Computed values

Zn2MgS3 (Cmc21) by r2SCAN+rVV10 -> crystallographic density D_x 3.41 g cm⁻³, signed distance to the hull of all other phases (positive above) 28 meV atom⁻¹, cohesive energy (E_coh) 3.59 eV atom⁻¹
SnCa6O8 (Fm-3m), (100) facet by r²SCAN -> surface formation energy 0.8 J/m^2
Li2Ti3NbN6 (C2/m), element: Ti by r2SCAN, initial state alone -> mean initial-state Ti 2p3/2 core-level binding energy 454.83 eV, range of initial-state Ti 2p3/2 binding energies across sites 0.03 eV
K2GeF6 (P-3m1) by r²SCAN -> V/N 14 A^3/atom [measured: volume 14.13 Å³/atom (diffraction)]